Computed values

VTiO3 (R3c) was studied in PBEsol+SOC (remark: not the ground state), where its maximum spin magnetic moment on a single atom equals 1.967 μ_B and its maximum magnitude of the site-projected orbital moment equals 0.039 μ_B.

Within GGA-PBEsol, AgY2Si (Amm2) is found to have a V/N of 23 Å³/atom.

Within PBEsol on HSE06 bands + spin-orbit coupling, BaIn2P2 (R-3m) is found to have a directionally averaged electron mobility at 300 K of 1807 cm2/V·s, an ab-plane electron mobility μe at T = 300 K of 1678 cm2/V·s, a μe along c at 300 K of 2067 cm2/V·s, a hole mobility μh at 300 K (averaged over directions) of 641.5 cm2/V·s, a hole mobility in the ab plane at 300 K of 347.7 cm2/V·s and a c-axis μp at 300 K of 1229 cm2/V·s.

SnC (P42/mnm) was studied in r2SCANh, where its calculated smallest valence-to-conduction band gap at the same k-point equals 1.805 eV.

Within r²SCAN, ordered Hf0.5Ti0.5Mo (Fm-3m) is found to have a V/N of 17 Å³/atom.

Within PET-MAD-S 1.6 (machine-learned potential), BaCu2SnS3Se (P1) is found to have a θD from the mean sound velocity of 224.6 K.

AuNi2Sn (P4/mmm) was studied in LDA, where its DOS within ~0.2 eV of EF equals 0.556 states/eV per atom and its mean Fermi speed equals 3.921 10⁵ m/s.

LiGaSe2 (I-42d) was studied in GGA-PBEsol, where its E_f equals -0.9 eV per atom.

Mo5Ta (Cmmm) (under 5 GPa) was studied in HSE, where its V/N equals 16 Å³/atom.

Within AM05, CrV7 (I4/mmm) is found to have a V/N of 13 Å³/atom.

Within r²SCAN, ZnCuPtTi (I-4m2) is found to have an E_f of -0.6 eV per atom.

Within MACE-MPA-0 (machine-learned potential), GaBa2O3Cl (P4/nmm) is found to have a B0 of 63 GPa.

Ni7Au (Fm-3m) was studied in MACE-MPA-0 (machine-learned potential), where its E_f equals 0.1 eV per atom.

α-VIr (Cmmm) was studied in HSEsol, where its V/N equals 13 Å³/atom. In experiments on it, the volume is 13.67 Å³/atom (diffraction).

Within GGA-PBEsol, Al3Ga2InN6 (P3m1) is found to have an E_f of -0.9 eV per atom.

Within GGA-PBEsol, HfCoZn (Cmcm) (-0.75% uniaxial strain along [100]) is found to have a DOS within ~0.2 eV of EF of 0.532 states/eV per atom, an E_strained − E_unstrained of 0.417 meV atom⁻¹ and a longitudinal stress in uniaxial tension (+) or compression (−) of -1.214 GPa.

Within B1WC, ordered In0.6Ga0.4P0.4As0.6 (C2) is found to have a calculated VBM–CBM gap of 1.1 eV.

CuAu-ordered InCuS2 (P-4m2) (ε_biax = +0.5% in the (001) plane) was studied in BEEF-vdW, where its E_strained − E_unstrained equals 0.240 meV atom⁻¹ and its average in-plane normal stress (+ tensile, − compressive) equals 0.347 GPa.

epsilon-TaN (P-62m) (under 2 GPa) was studied in HISS, where its calculated VBM–CBM gap equals 0.0 eV. In experiments on TaN (ε, hexagonal, P-62m) at ambient pressure, the band gap is 0 eV (a metal, no gap).

Within HSE, ZnLiCsO2 (I-4m2) is found to have a calculated VBM–CBM gap of 4.1 eV.

Within PBEsol+D3, SrAg2Au2 (I4/mmm) is found to have a DOS within ~0.2 eV of EF of 0.398 states/eV per atom.

Within rigid-ion Morse (force field), LN-type TiZnO3 is found to have a V/N of 10 Å³/atom.

Within r²SCAN, ULi3O4 (I4/mmm) (+3% uniaxial strain parallel to [100]) is found to have a magnetic moment per atom of 0.1 μ_B/atom.

M'-TaYO4 (P2/c) was studied in HSE, where its minimum optical phonon frequency ω_min at the Γ point (imaginary modes negative) equals 116.7 cm⁻¹.